First-principles data

| Compound | Space group | Case | Functional | Remark | Result | experiment |
|---|---|---|---|---|---|---|
| InAsO4 | Cmcm | - | hybrid DFT (HSE06) | - | computed band-gap energy 3.5 eV | - |
| NaAcN2H2 | Cm | - | PBEsol ΔSCF, scaled to measurement | - | estimated lowest 4f→5d absorption energy of Ce³⁺ 2.55 eV | - |
| LiCu3 | I4/mmm | (112) facet | RPBE | relaxed again to a volume 9% larger than its try's | RPBE adsorption energy of O -0.03 eV; E_ads of CO (RPBE) -0.66 eV; ΔE(*O) − ΔE(*CO) (GGA-RPBE) 0.64 eV | - |
| BaAc2GeSe2 | P-3m1 | - | r2SCAN+rVV10 | - | modulus of rigidity 31 GPa; E-modulus 78 GPa | - |
| Mg27Te17Se6S4 | F-43m | - | r2SCAN+rVV10 | - | formation energy per atom -1.2 eV per atom | - |
| NaBa2BiTe | P4/nmm | - | r2SCAN+rVV10 | - | magnetic moment per atom 0.0 μ_B/atom | - |
| Ti3ReAl2 | P-3m1 | - | DFT (r2SCAN) | - | volumetric mass density 6.86 g cm⁻³; energy relative to competing phases 42 meV atom⁻¹; cohesion energy 5.27 eV per atom; D(E_F) 0.68 per eV per atom | - |
| NaDyMgSe3 | P21/c | As on Se's site | r2SCAN, against HSE06's band edges | 4f levels left out | dopant acceptor ionization energy E_A − E_V 0.77 eV; distance of the deepest charge transition level from the closer band edge 0.77 eV | - |
| Ba4Bi2O | I4mm | - | an optimally tuned hybrid (PBE-based) | - | tuned short-range exact-exchange admixture 32.2 %; position variance ⟨r²⟩ − ⟨r⟩² of the tuning Wannier function 4.91 Å² | - |
| Co17Ag20GaGe3 | P-3 | - | DFT (r2SCAN) | - | formation energy per atom 0.1 eV per atom | - |
| Gd3BiO6 | P-3m1 | - | DFT (r2SCAN) | - | formation energy per atom -3.1 eV per atom | - |
| sulvanite Cu3NbS4 | P-43m | - | r2SCAN+rVV10 | - | atomic volume 20 Å³ per atom | volume = 20.80 Å³/atom (294 K, diffraction) |
| Bi12O16(AsO4) | I23 | - | r2SCAN+rVV10 | - | magnetic moment per atom 0.0 μ_B/atom | - |
| LiCaAlN2 | P2/m | (101) facet | DFT (r2SCAN) | - | surface formation energy 1.0 J m⁻² | - |
| Be12GeSi8B3C9N3 | P63cm | - | DFT (r2SCAN) | - | volumetric mass density 3.04 g cm⁻³; energy relative to competing phases 193 meV atom⁻¹; cohesion energy 5.47 eV per atom | - |
| GdAg7CdSn3Te4Se8 | P1 | - | DFT (r2SCAN) | the magnetic order is undecided | maximum on-site magnetic moment 6.98 Bohr magnetons; magnetisation μ_0M 0.12 T; energy gain of the FM state over the most stable alternative spin configuration 0.0 meV per magnetic atom | - |
| La6Ni2Bi | Immm | - | DFT (r2SCAN) | - | magnetic moment per atom 0.0 μ_B/atom | - |
| CdB2O4 | I-4 | - | hybrid DFT (HSE06) | - | computed band-gap energy 5.5 eV | - |
| Mg5Zn21Ga2Se28 | Cm | - | r2SCANh | - | atomic volume 24 Å³ per atom | - |
| HgZn6O7 | R3 | - | DFT (r2SCAN) | - | largest e_33 over all crystal orientations 1.25 C/m2; piezoelectric charge coefficient d_33 along the direction of its maximum 12.1 pC/N; maximum piezoelectric voltage constant g_33 88.4 mV m/N; max. piezoelectric shear coefficient d_shear 20.9 pC/N; d_h 0.9 pC/N; maximum electromechanical coupling coefficient k_t² 6.1 % | - |
| BaNi2B2 | Cmcm | - | DFT (r2SCAN) | - | formation energy per atom -0.4 eV per atom | - |
| Ag2Te2Se | R-3m | (100) facet | r2SCAN+rVV10 | - | WF 5.2 eV | - |
| AlTaO4 | I41md | - | hybrid DFT (HSE06) | - | computed band-gap energy 4.3 eV | - |
| Cu9Au2Ge | P4/mmm | - | DFT (r2SCAN) | - | compression modulus 155 GPa | - |
| MgNiInTaO6 | R3 | - | DFT (r2SCAN) | - | modulus of rigidity 81 GPa; E-modulus 211 GPa | - |
| RaZn7Sc15GaO32 | Cm | - | r2SCANh | - | magnetic moment per atom 0.0 μ_B/atom | - |
| Ti2MoC3 | P63/mmc | - | DFT (r2SCAN) | - | formation energy per atom -0.8 eV per atom | - |
| Mg5Zn5Te6Se4 | P-4m2 | - | hybrid DFT (HSE06) | - | computed minimum direct band gap 2.18 eV; bandgap calculated with spin–orbit coupling (SOC) 1.87 eV; volumetric mass density 4.48 g cm⁻³; energy relative to competing phases 10 meV atom⁻¹ | - |
| Dy3NpO8 | I4/mmm | - | DFT (r2SCAN) | - | compression modulus 200 GPa | - |
| LiSi2P3 | Cmc21 | - | the Wannier-Mott model (on r2SCAN's masses and permittivity) | by the Wannier-Mott model | computed binding energy of the exciton associated with the optical gap 0.04 eV | - |
| NaRh4Ga2Bi2 | P4/mmm | - | DFT (r2SCAN) | - | compression modulus 70 GPa | - |
| Sr2CdGe3(PO4)6 | C2/c | - | r2SCANh | - | volumetric mass density 4.16 g cm⁻³; energy relative to competing phases 14 meV atom⁻¹ | - |